{"formula": "orthorhombic indium orthotantalate", "sg": "Cmcm, No. 63", "case": "(001)-plane biaxial strain: -2.4%", "xc": "optB88-vdW", "atomic volume [Å^3/atom]": 15, "lab value": "unstrained InTaO4 (P2/c): volume = 11.98 Å³/atom (diffraction)"}
{"formula": "tetragonal NNb2Zr", "sg": "P4/nmm, No. 129", "xc": "GGA-PBEsol", "atomic volume [Å^3/atom]": 15}
{"formula": "rhombohedral Li6MoO6", "sg": "R-3, No. 148", "xc": "r²SCAN", "atomic volume [Å^3/atom]": 9}
{"formula": "tetragonal sodium monouranate", "sg": "I4/mmm, No. 139", "xc": "r²SCAN", "atomic volume [Å^3/atom]": 16, "lab value": "Na2UO4 (Pccn): volume = 14.49 Å³/atom (diffraction)"}
{"formula": "cubic Co2MgZr", "sg": "Fm-3m, No. 225", "case": "(110)-plane biaxial strain: +4.5%", "xc": "EAM (force field)", "atomic volume [Å^3/atom]": 17}
{"formula": "monoclinic C2H4N2S2", "sg": "P21/c, No. 14", "xc": "r²SCAN+D3(BJ)", "atomic volume [Å^3/atom]": 12}
{"formula": "cubic AlCu4", "sg": "P213, No. 198", "xc": "PET-OMAD-S (machine-learned potential)", "atomic volume [Å^3/atom]": 12}
{"formula": "orthorhombic SSe3V2", "sg": "Pmn21, No. 31", "case": "(001)-plane biaxial strain: +1.5%", "xc": "rev-vdW-DF2", "atomic volume [Å^3/atom]": 20}